| compound | space group | case | method | remark | result | lab value |
|---|---|---|---|---|---|---|
| monoclinic AuInSe4 | C2/m, no. 12 | - | HSEsol+SOC | - | theoretical band gap 0.0 eV | - |
| tetragonal SnZr3 | I4/mmm, no. 139 | - | DFT-PBEsol | without LO-TO splitting | highest optical phonon frequency at Γ 200 cm^-1 | - |
| monoclinic Au2ZnSiS2Se2 | C2, no. 5 | - | MACE-MPA-0 (machine-learned potential) | - | bulk elastic modulus 45 GPa | - |
| cubic Cs2NaAlF6 | Fm-3m, no. 225 | -2% (001) biaxial strain | DFT-r2SCAN | - | cell volume per atom 16 Å3/atom | unstrained Cs2NaAlF6 (R-3m): volume 16.42 Å³/atom (diffraction) |
| rhombohedral LuAuTe2 | R-3m, no. 166 | - | DFT-PBEsol | doubtful | mean high-frequency relative permittivity 8.796; n∞ (orientational average) 2.966 | - |
| cubic Mg4ZnCd3In4 | P-43m, no. 215 | - | DFT-PBEsol | - | density of states N(E) averaged over approximately EF ± 0.4 eV 0.362 states/eV per atom; ω_max(Γ) of the simulation cell 205.5 cm^-1; mixing enthalpy with respect to F-43m MgZnIn and F-43m MgCdIn -1.144 meV atom⁻¹ | - |
| TaN | I41md | +2.4% biaxial strain in the (001) plane | HSEsol | - | theoretical band gap 1.1 eV | unstrained TaN (ε, hexagonal, P-62m): band gap 0 eV (a metal, no gap) |
| orthorhombic Ti2CSi | Pmn21, no. 31 | - | DFT-PBEsol | - | bulk elastic modulus 168 GPa | - |
| tetragonal Nb2Cu | P4/nmm, no. 129 | - | vdW-DF3-opt1 | - | cell volume per atom 16 Å3/atom | - |
| trigonal TaNb4CN4 | P3m1, no. 156 | - | MACE-MPA-0 (machine-learned potential) | - | cell volume per atom 11 Å3/atom | - |
| Mg2AlGa3O8 | R-3m | +3% shear strain between [11-20] and [1-100] | DFT-r2SCAN | - | average nearest-neighbour interatomic distance 1.948 Å; d_min(Al–first shell) 1.930 Å; longest Al–X distance (X = first-shell neighbor) 1.937 Å | - |
| monoclinic magnesium metatitanate | C2/m, no. 12 | - | DFT-PBEsol | - | cell volume per atom 11 Å3/atom | MgTiO3 (R-3): volume 10.26 Å³/atom (diffraction) |
| In8SnPb | C2/m | -1.6% biaxial strain in the (010) plane | DFT-r2SCAN | - | density of states N(E) averaged over approximately EF ± 0.2 eV 0.417 states/eV per atom | - |
| orthorhombic VNbC2 | Pmm2, no. 25 | - | DFT-PBEsol | - | transverse sound velocity vt of the polycrystalline aggregate 3.394 km s⁻¹; Debye temperature (elastic) 525.4 K | - |
| rhombohedral Cs3PS3 | R3m, no. 160 | uniaxially strained by -1.5% along [1-100] | DFT (LDA) | - | cell volume per atom 30 Å3/atom | - |
| monoclinic CuZnInSe3 | Cm, no. 8 | - | DFT-PBEsol | - | bulk elastic modulus 63 GPa | - |
| BaSrRh4Ge2As2 | Amm2 | - | mBEEF | - | theoretical band gap 0.0 eV | - |
| MgSiPBi | I212121 | - | DFT-r2SCAN | - | reciprocal of the direction-averaged inverse hole effective mass 0.197 m₀ | - |
| tetragonal SrRh2Sn2 | I4/mmm, no. 139 | - | TM | - | formation energy -0.6 eV atom⁻¹ | - |
| monoclinic CaSnCl4 | C2/m, no. 12 | - | rVV10 | - | cell volume per atom 29 Å3/atom | - |
| cubic TiAgNiAl | F-43m, no. 216 | - | DFT-PBEsol | - | formation energy -0.3 eV atom⁻¹ | - |
| monoclinic NbRh | P2/m, no. 10 | at p = 12 GPa | DFT-r2SCAN | - | lowest optical-branch frequency at the BZ center (negative for an imaginary mode) 87.94 cm^-1 | - |
| rhombohedral CaPdAlGe | R3m, no. 160 | - | DFT (LDA) | - | cell volume per atom 20 Å3/atom | - |
| orthorhombic stannous oxide | Pmn21, no. 31 | +1% (001) biaxial strain | r2SCAN+rVV10 | without LO-TO splitting | highest optical phonon frequency at Γ 523 cm^-1 | - |
| tetragonal lead(II) sulfide | P4/nmm, no. 129 | - | r2SCAN+rVV10 | - | lowest optical-branch frequency at the BZ center (negative for an imaginary mode) 57.64 cm^-1 | - |
| NiCuAl | Imm2 | - | optB86b-vdW | - | formation energy -0.3 eV atom⁻¹ | - |
| ilmenite nickel(II) titanate | R-3, no. 148 | uniaxially strained by +1.5% along [1-100] | PET-OMat-S (machine-learned potential) | not the ground state; without LO-TO splitting | highest optical phonon frequency at Γ 678 cm^-1 | unstrained NiTiO3 (R-3): highest zone-centre phonon 705 cm⁻¹ (powder, Raman spectroscopy) |
| K2CaTiS4 | P2/m | - | vdW-DF2 | - | lowest optical-branch frequency at the BZ center (negative for an imaginary mode) -172.9 cm^-1 | - |
| CuAuAl2S4 | I-4 | - | DFT-HSE06 | - | conduction-band effective mass 0.22 m₀ | - |
| orthorhombic Zr2Pb2CGe3 | Pmm2, no. 25 | - | MS2 | doubtful: it includes the strain energy of another functional's geometry | formation energy 0.5 eV atom⁻¹ | - |
| monoclinic SrAs2O6 | C2/m, no. 12 | at the lattice parameters of SrV2O6 | r2SCAN+D3(BJ)-ATM | - | static dielectric constant κ 15 | - |
| Pt2CoAl3 | P4/mmm | -0.75% uniaxial strain along [110] | DFT-r2SCAN | - | lowest optical-branch frequency at the BZ center (negative for an imaginary mode) 51.48 cm^-1 | - |